| Formula | Space group | observed | Method | Result |
|---|---|---|---|---|
| MoCr2Ge | P42/mmc | - | r2SCAN | maximum spin moment within an atomic sphere 2.35 μ_B; ΔE (lowest non-altermagnetic order minus lowest altermagnetic order) -255 meV per magnetic atom |
| BiO6PtSr | P312, No. 149 | - | r2SCAN | average Bader volume per Sr atom 17.8 Å3; average Bader volume per Bi atom 13.7 Å3; average Bader volume per Pt atom 11.7 Å3; average Bader volume per O atom 15.4 Å3 |
| Ba2MgSn | Fm-3m, No. 225 | - | r2SCAN | density of states at the Fermi energy including spin-orbit interaction 0.18 per eV per atom |
| BInPt3 | R-3m, No. 166 | - | r2SCAN | volume per atom 16 Å3/atom |
| KSrTaSe4 | P21/m | - | r²SCAN+rVV10 | average Bader volume per K atom 22.1 Å3; average Bader volume per Sr atom 20.0 Å3; average Bader volume per Ta atom 15.8 Å3; average Bader volume per Se atom 39.9 Å3 |
| AlSb4Sr4 | P42/nmc, No. 137 | - | r²SCAN+rVV10 | perceptual lightness L* 61; CIELAB a* 0.00; CIELAB b* -5; C* 5 |
| Li2WO4-IV | C2/c | Li2WO4 (R-3): refractive index = 1.658 (powder, at 589 nm, in the basal plane, grain immersion) | r²SCAN shifted to the HSE06 gap | static index of refraction (electronic only) 2.02; electronic contribution to the dielectric constant 4.08; refractive index at a wavelength of 589 nm 2.07; optical anisotropy Δn in the long-wavelength limit 0.134; birefringence value (Δn) at λ = 589 nm 0.146; Vd 30 |
| Ce2CrK2Se6 | C2/m, No. 12 | - | r²SCAN+rVV10 | volume per atom 30 Å3/atom |
| CrMo2Se4Te2 | Pc, No. 7 | - | r²SCAN+rVV10 | shear elastic modulus 24.0 GPa; Young's modulus 61.0 GPa; Poisson's ratio (μ) 0.27; volumetric mass density 6.76 g/cm³; bulk modulus B 35.4 GPa; universal anisotropic index 3.0 |
| Cl9Li2PbRb3 | P-3m1, No. 164 | - | r²SCAN+rVV10 | E(VB) − E(VB−1) 0.03 eV |
| Mg2PdAl3 | P63/mmc | - | r2SCAN | DOS at EF 0.26 per eV per atom |
| B2Ni2Ta | I4/mmm, No. 139 | - | r2SCAN | minimum B–B interatomic distance 1.75 angstrom; minimum nickel–boron bond distance d_min 2.11 angstrom; minimum tantalum–boron bond distance d_min 2.50 angstrom |
| CaMgNiH4 | P213 | - | r2SCAN | electron effective mass 2.50 m_e |
| B33 nickel titanium | - | - | r2SCAN | electron occupation of the 3d subshell per titanium atom 2.9; EF-referenced center of mass of the occupied Ti 3d partial DOS -2.11 eV; electron occupation of the 3d subshell per nickel atom 8.8; EF-referenced center of mass of the occupied Ni 3d partial DOS -2.62 eV |
| Al3Hf2Mg | P63/mmc, No. 194 | - | r2SCAN | perceptual lightness L* 80; CIELAB a* -1; CIELAB b* 2; C* 2 |
| FeHf4Zn3 | P4/mmm, No. 123 | - | r2SCAN | logarithmic derivative of the magnetic moment with respect to volume 2.35; bulk modulus B 127 GPa |
| BiPdSb | F-43m, No. 216 | - | r²SCAN+rVV10 | Im ε_inter at ħω = 0.5 eV 165; Im ε_inter at ħω = 0.75 eV 121; Im ε_inter at ħω = 1 eV 83; Im ε_inter at ħω = 1.25 eV 39; Im ε_inter at ħω = 1.5 eV 29; Im ε_inter at ħω = 2 eV 21 |
| AsIRa2 | R-3m, No. 166 | - | r²SCAN+rVV10 | electron density-of-states effective mass 1.1 m_e; 300 K effective density of conduction-band states NC 2.9e+19 cm^-3; energy of the next conduction band above the lowest one 1.70 eV; hole mass 7.0 m_e; hole DOS mass mdh 14 m_e; valence band effective density of states Nv at 300 K 1.4e+21 cm^-3 |
| Bi4Ni2Rh | C2/m, No. 12 | - | r2SCAN | Im ε_inter at ħω = 0.5 eV 79; Im ε_inter at ħω = 0.75 eV 61; Im ε_inter at ħω = 1 eV 51; Im ε_inter at ħω = 1.25 eV 40; Im ε_inter at ħω = 1.5 eV 27; Im ε_inter at ħω = 2 eV 19 |
| Co4FeLa2O15Sr3 | P1, No. 1 | - | r²SCAN+U | electron occupation of the 3d subshell per iron atom 5.6; EF-referenced center of mass of the occupied Fe 3d partial DOS -6.13 eV; electron occupation of the 2p subshell per oxygen atom 5.0; EF-referenced center of mass of the occupied O 2p partial DOS -2.86 eV |
| Li8O6Zr | R-3, No. 148 | - | r2SCAN | theoretical energy gap 5.6 eV |
| Sc2Pt2Ga3Al | Cm | - | r2SCAN | theoretical band gap including spin-orbit coupling 0.00 eV |
| AcNpO6Y | P-31c, No. 163 | - | HSE06 | theoretical energy gap 4.0 eV |
| Ba7Br2H12 | P-6, No. 174 | - | r2SCAN | electron density-of-states effective mass 4.6 m_e; 300 K effective density of conduction-band states NC 2.4e+20 cm^-3; energy of the next conduction band above the lowest one 0.02 eV; hole mass 2.9 m_e; hole DOS mass mdh 6.0 m_e; valence band effective density of states Nv at 300 K 3.6e+20 cm^-3 |